Formula & Symmetry & System & Theory & Remark & Result & observed \\
\hline
B8 magnesium telluride & - & - & HSE & - & theoretical largest energy gap near the Fermi level 1.499 eV; theoretical HOMO-LUMO gap 1.499 eV & MgTe (F-43m): band gap = 3.6 eV \\
FeMo5Co & Amm2 & - & MACE-MPA-0 (machine-learned potential) & doubtful: the cell and its end members may not have kept one structure & ΔE_mix vs. I4/mmm Fe6Co and I4/mmm Mo6Co 100.7 meV per atom & - \\
CoNi4Cu3 & P3m1 & - & r²SCAN & doubtful: it includes the strain energy of another functional's geometry & formation enthalpy 0.05 eV atom⁻¹ & - \\
Ta4V3 & P6/mmm & v_V[0] defect, supercell size: 28 atoms, chemical potential limit: V-rich & vdW-DF3-opt2 & doubtful: it includes the strain energy of another functional's geometry & defect formation energy 2.81 eV & - \\